Calculated properties

Compound, Space group, System, Theory, Remark, E_f [eV/atom], measured
TiNiSi2, Pmn21, -, PET-OMat-S (machine-learned potential), -, -0.54, -
B3 MgTe, -, -, PET-OMat-S (machine-learned potential), -, -0.88, "MgTe (P63mc): formation enthalpy = -208 kJ/mol (powder, tabulated experimental enthalpy)"
hafnium zirconium oxide (Hf3ZrO8), "Cmmm, #65", -, DFT (PBEsol), -, -3.59, -
α-quartz GeO2, -, -, DFT (PBEsol), -, -1.68, formation enthalpy = -131.7 kcal/mol (quartz type)
YLuSc8Ga2N12, "C2/m, #12", -, PET-OMat-S (machine-learned potential), -, -1.56, -
BaCoCO2, "P4/mmm, #123", -, DFT (PBEsol), doubtful: it includes the strain energy of another functional's geometry, -0.72, -
IrPtGeSi, "Pmn2_1, #31", -, r2SCAN meta-GGA, doubtful: it includes the strain energy of another functional's geometry, -0.61, -
magnesium aluminum boride (MgAl3B8), "C2/m, #12", -, r2SCAN meta-GGA, -, -0.11, -
BaMgC2O6, R-3m, started as R-3m, MACE-MPA-0 (machine-learned potential), -, -2.33, "formation enthalpy = -2.437 eV/atom (powder, 298.15 K, temperature dependence of the solubility product)"
barium manganese rhenium antimonide (Ba2MnReSb4), "I-4m2, #119", -, SevenNet-0 (machine-learned potential), -, -0.37, -
scandium indium nitride (Sc3InN4), "Pm-3m, #221", -, DFT (PBE), -, -1.31, -
niobium tin sulfide (Nb2SnS), "Imm2, #44", -, DFT (PBEsol), -, -0.48, -
CoMnCS, "Pmn2_1, #31", -, r2SCAN meta-GGA, doubtful: it includes the strain energy of another functional's geometry, 0.11, -
CdZnSSe, "P3m1, #156", -, DFT (PBEsol), -, -0.61, -
platinum cobalt nickel silicide (Pt2CoNiSi4), "Pm, #6", -, r2SCAN meta-GGA, doubtful: it includes the strain energy of another functional's geometry, -0.59, -
SnGe2S3, P-3m1, -, PET-MAD-S 1.6 (machine-learned potential), -, -0.24, -
BiNbBr8, C2/m, -, PBE+D3(BJ), -, -0.97, -
titanium molybdenum silicide (Ti3Mo3Si5), "Cm, #8", -, PET-OMat-S (machine-learned potential), doubtful: it relaxed to a cell whose proportions differ from the given one's by over 8%, -0.15, -
Ge2Bi2Se5, "P-3m1, #164", -, r²SCAN+rVV10, -, -0.31, -
MoRu2Ni, P-6m2, -, PET-OMat-S (machine-learned potential), -, 0.10, -
PbSi4C5, "P3m1, #156", -, PBE+D3, doubtful: it includes the strain energy of another functional's geometry, 0.26, -
lithium niobium oxide (LiNbO3), "P4mm, #99", -, r²SCAN+rVV10, -, -2.65, LiNbO3 (R3c): formation enthalpy = -1338 kJ/mol
AlNO4, "P3_221, #154", -, r2SCAN meta-GGA, doubtful: it includes the strain energy of another functional's geometry, -1.05, -
La3Sc3Hg2C2, P-4m2, -, DFT (PBEsol), -, -0.36, -
Pb3SnTi2O9, P4/mmm, -, DFT (PBE), doubtful: it includes the strain energy of another functional's geometry, -1.91, -
calcium strontium tin oxide (CaSrSn2O6), "P4/mmm, #123", -, revTPSS, doubtful: it includes the strain energy of another functional's geometry, -2.27, -
Na4SrCS, "P-6m2, #187", -, r2SCAN meta-GGA, doubtful: it includes the strain energy of another functional's geometry, -0.02, -
CdHgPCl, P3m1, -, MACE-MPA-0 (machine-learned potential), -, -0.28, -
Bi2Te3-type In2Te3, R-3m, -, PET-OMat-S (machine-learned potential), doubtful: it includes the strain energy of another functional's geometry, -0.24, In2Te3 (F-43m): formation enthalpy = -47 kcal/mol (298 K)
ScZn2S3F, "P-6m2, #187", -, DFT (PBEsol), -, -1.46, -
Au3Cu3Sn2 intermetallic, "P-6m2, #187", -, PET-OMat-S (machine-learned potential), -, 0.00, -
Sr2HfRuO6, I4/m, -, optB86b-vdW, doubtful: it includes the strain energy of another functional's geometry, -2.85, -